r2SCAN+rVV10 gives LaHgSbO [#129] (same cell size and shape as LaHgAsO) a theoretical band gap of 0.00 eV.
DFT (LDA) predicts that Na4H2O2BrCl [#6] (-1% uniaxial strain parallel to [010]) has a theoretical band gap of 3.56 eV.
vdW-DF-cx predicts that CdRh2 [#227] has a theoretical band gap of 0.00 eV.
rSCAN predicts that NbAs2 [C2/m] (-1.5% biaxial strain in the (100) plane) has a theoretical band gap of 0.00 eV. In experiments on unstrained NbAs2 (C2/m), the band gap is 0 eV (a metal, no gap).
DFT-HSE06 predicts that Ti2CrN [#164] has a theoretical band gap of 0.00 eV.
evGW0@r2SCAN gives Ca2MgO3 [Immm] a theoretical band gap of 6.59 eV.
DFT-HSE06 gives Cu2HgIn2Se3S2 [#8] a theoretical band gap of 0.70 eV.
GAM gives NaScH4 [#63] a theoretical band gap of 2.20 eV.
DFT-PBEsol gives Bi3SbS4O4 [#38] a theoretical band gap of 0.00 eV.
DFT-HSE06 predicts that LiCd2AlO4 [#121] has a theoretical band gap of 2.93 eV.
DFT-PBEsol gives CuSiSbS [#160] (same cell size and shape as CuSiAsS) (remark: doubtful: the gap is so narrow that the bands may be crossed or inverted) a theoretical band gap of 0.07 eV.
optB88-vdW predicts that GaSnSbTe4 [#160] has a theoretical band gap of 0.00 eV.
DFT-HSE06 gives Zn2CdHgS3Se [#6] (-1.2% (001) biaxial strain) a theoretical band gap of 1.53 eV.
DFT-PBEsol predicts that Cd3Zn3S5Se [#156] has a theoretical band gap of 1.14 eV.
DFT (LDA) gives SnGeAs2 [#122] a theoretical band gap of 0.00 eV.
LAK predicts that WCuSe2 [#186] has a theoretical band gap of 0.00 eV.
DD-RSH-CAM+SOC predicts that tetragonal YNbO4 [#88] has a theoretical band gap of 6.76 eV. In the lab, YNbO4 (C2/c) shows an optical gap of 4.1 eV (absorbance spectrum).
HSE12s predicts that Sn3Si7 [I-4m2] (-1.5% biaxial strain in the (001) plane) has a theoretical band gap of 0.00 eV.
WC predicts that Zn3Y [Pm-3m] has a theoretical band gap of 0.00 eV.
DFT (LDA) predicts that Cu2InAuSn2 [P-4m2] has a theoretical band gap of 0.00 eV.
evGW@r2SCAN predicts that fluorite-type BaF2 (+0.8% (110) biaxial strain) has a theoretical band gap of 10.93 eV. Experiment gives unstrained BaF2 (Fm-3m) a band gap of 10.5 eV.
DFT-HSE06 gives Ba3SeTe2 [#71] a theoretical band gap of 2.39 eV.
DFT-HSE06 predicts that Ti2ZnGa [I4/mmm] (on the lattice of Ti2ZnSn) has a theoretical band gap of 0.00 eV.
optB88-vdW predicts that Ta2Se [#129] has a theoretical band gap of 0.00 eV. As measured, it has a band gap of 0 eV (a metal, no gap).
DFT-HSE06 predicts that Sr3Ca3Pt3Ag2Au [#5] (+1.2% (100) biaxial strain) has a theoretical band gap of 0.00 eV.
DFT-HSE06 predicts that NbVRu [#8] has a theoretical band gap of 0.00 eV.
DFT-r2SCAN gives ZrPt8 [#139] (same cell size and shape as WPt8) a theoretical band gap of 0.00 eV.
DFT-HSE06 predicts that CuPt-ordered GaAlAs2 [#160] (-1.5% (0001) biaxial strain) has a theoretical band gap of 1.86 eV.
HSE12s gives GeSi2C2Sn [#156] (sheared by +5.4% between the [1-100] and [11-20] axes) a theoretical band gap of 0.00 eV.
DFT-HSE06 predicts that MgZn2SSe2 [I-4m2] (+1% biaxial strain in the (100) plane) has a theoretical band gap of 2.93 eV.
DFT-HSE06 gives InGaBP3 [P3m1] (+1% biaxial strain in the (0001) plane, other dimensions held) a theoretical band gap of 0.85 eV.
RS-DDH gives YAlIn2N4 [P-42m] a theoretical band gap of 1.80 eV.